Computed values

Formula  Symmetry  Case  Theory  Cell volume per atom [Å³/atom]  experimental value
RbKAuAs  P21/m  -2.25% biaxial strain in the (010) plane  optB88-vdW  30.7  -
BaLaNO  R3m  +0.5% biaxial strain in the (10-10) plane  AM05  19.7  -
Si  #11  pressurized to 2 GPa  DFT (PBEsol)  20.1  Si (Fd-3m) at ambient pressure: volume 20.02 Å³/atom (298 K, diffraction)
Y6Ge3Se2S  #12  -  SevenNet-l3i5 (machine-learned potential)  25.0  -